According to GGA-PBE, a neutral Sb vacancy (V_{Sb}) (next to 1 Ga and 3 In) in InGaAsSb [Pm, No. 6] (32-atom cell) has a calculated gap between filled and empty levels of 0.000 eV.
According to HSE06+D3(BJ), the (110) surface of Li2ClF [P4/mmm] (16.5 Å film) has an electron affinity of 1.03 eV.
At the LDA level, the (110) surface of L10 MnGa [P4/mmm] (15.1 Å film) shows a density of states within about 0.2 eV of the Fermi level of 0.582 states/eV per atom, a spin polarisation near the Fermi level of -25.67 % and a largest spin moment on one atom of 3.413 μB.
At the GGA-PBE level, gallium antimonide [Pa-3, No. 205] shows a density of states within about 0.4 eV of the Fermi level of 0.191 states/eV per atom.
At the rev-vdW-DF2 level, an ultrathin sheet of 2H-tungsten disulphide [P63/mmc, No. 194] (2 layers) shows an electron affinity of 4.15 eV. Experiment gives WS2 (R3m) an electron affinity of 3.62 eV (film, 1 layer, inverse photoemission with UPS).
At the MS2 level, Zr2TaC2N [I4/mmm, No. 139] shows a density of states within about 0.4 eV of the Fermi level of 0.280 states/eV per atom.
At the vdW-DF-cx level, the (010) surface of TaNbAsP [Imm2] (6.9 Å film) (remark: doubtful: it includes the strain energy of another functional's geometry) shows a surface energy of 2.82 J/m2.
According to GGA-PBEsol, Lu2TaNbO8 [P2, No. 3] has a volume of 11.7 Å³/atom.